DFT results

## SnSiO4 (P-3m1)
r2SCAN results
volume: 22 Å³/atom

## GeSi3 (P3m1), +1.2% biaxial strain in the (0001) plane
GFN1-xTB (tight binding) results
volume: 23 Å³/atom

## Ru2PdNiSi4 (Pm, no. 6)
PBEsol results
volume: 13 Å³/atom

## GaP (P4/mmm, no. 123)
PBE results
volume: 17 Å³/atom
experiment: GaP (F-43m): volume = 20.24 Å³/atom (diffraction)